Pd2B (space group Pa-3), (100) surface
functional: the study of adsorption in BEEF-vdW (on RPBE's structures)
σ_BEEF-vdW(ΔE_ads(H)): 0.16 eV
σ_BEEF-vdW(ΔE_ads(S)): 0.16 eV
BEEF-vdW ensemble uncertainty in the adsorption energy difference between H and S: 0.11 eV

W₃HfNiO₁₂ (space group #33)
functional: HSE06
max. atomic moment: 1.75 Bohr magnetons
magnetisation μ_0M: 0.00 T
lowest energy among non-FM spin configurations, referenced to FM: -3 meV per magnetic atom

In₅CuS₈ (space group #166)
functional: HSEsol
calculated bandgap energy: 1.40 eV
expt.: In5CuS8 (alloy, Fd-3m): band gap = 1.5 eV (optical gap)

Ta₃K₂Se₆ (space group #189)
functional: r2SCAN
volume per atom: 24.3 Å³/atom

RuSn₂SrBa₃O₁₀ (space group #36)
functional: r2SCAN
density: 6.27 g/cm^3
energy above the convex hull of competing phases: 70 meV/atom
atomization energy per atom: 5.23 eV per atom

WTa₂CsTeSe₃S₂ (space group #25)
functional: r2SCAN
total magnetic moment per atom: 0.00 μB/atom

LiGe₂As₃O₁₂ (space group #167)
functional: HSE06
calculated bandgap energy: 4.34 eV

Be₈Cd₇PbTe₁₆ (space group #81)
functional: an optimally tuned hybrid with spin-orbit coupling
calculated bandgap energy: 1.30 eV

Na₅InC₁₂(BH₄)₂ (space group #11)
functional: r2SCAN+rVV10
total magnetic moment per atom: 0.00 μB/atom

GaAl5Sb6 (space group P31m)
functional: HSE06 with spin-orbit coupling
offset of the lowest direct bandgap above the fundamental bandgap (HSE06 hybrid functional with spin–orbit interaction): 0.13 eV
HSE06 energy gap without minus with spin-orbit interaction: 0.24 eV

NiCuSb2 (space group P-3m1)
functional: r2SCAN
density: 8.31 g/cm^3
energy above the convex hull of competing phases: 14 meV/atom
atomization energy per atom: 3.54 eV per atom
DOS(E_F): 0.35 per eV per atom

Zn₄Ir₂Ni₃GeSb (space group #156), (0001)-oriented surface
functional: r2SCAN
energy of hydrogen adsorption with the regularized-restored SCAN (r²SCAN) functional: -0.17 eV
CO adsorption energy (r2SCAN): -1.05 eV
E_ads(H) − E_ads(CO) (r²SCAN): 0.88 eV